Computed values

compound  symmetry  method  remark  computed band gap [eV]  experimental value
cubic IrNaK2H6  Fm-3m  HSE06  -  3.89  -
orthorhombic KVO5As  Pna2_1  HSE06  -  2.93  -
orthorhombic UNa3Se4  Cmmm  r2SCAN+rVV10  -  0.93  -
FrSmO2  R-3m  r²SCAN  4f levels left out  2.93  -
trigonal VCaBaF6  P-31c  HSE06  -  3.26  -
trigonal BiAgSe2  P-3m1  HSE06  -  0.83  -
monoclinic C8H8ClNO  Cc  HSE06  -  4.55  -
Hf3TiFe4  P4/mmm  r²SCAN  -  0.00  -
CaFeOSe  Cmc21  GW (G0W0 from r2SCAN)  -  1.91  band gap 2.11 eV (polar orthorhombic layered polymorph (Cmc21), powder, diffuse reflectance UV-visible spectroscopy)
orthorhombic AuPd2F11  Ibam  HSE06  -  2.48  -
orthorhombic Ti3NSe  Cmcm  HSE06  -  0.00  -
triclinic PuNaSiS4  P-1  HSE06  -  2.87  -
triclinic C22H18N4O2  P-1  r2SCAN+rVV10  -  1.56  -
Nd(OH)Se  P21/m  HSE06  4f levels left out  3.02  -
trigonal Mo2InCsO8  P-3m1  HSE06  -  5.75  -
monoclinic C8H6Mn2O6S3  P2_1/m  HSE06  -  3.70  -
KMnSn3O8  Cm  HSE06  -  1.53  -
tetragonal Ta2Ag2BaO7  I4/mmm  HSE06  -  2.76  -
NaPbYBr6  P-31c  r2SCAN+rVV10  -  3.65  -
hexagonal ZnPdTi  P6_3/mmc  r²SCAN  -  0.00  -
orthorhombic SbO5P  Fddd  HSE06  -  4.47  -
tetragonal Ta2AmRb2O7  I4/mmm  HSE06  -  0.15  -
orthorhombic Bi2Pu  Cmcm  r2SCAN+rVV10  -  0.00  -
orthorhombic SnCrAuSe3  Cmcm  HSE06  -  0.00  -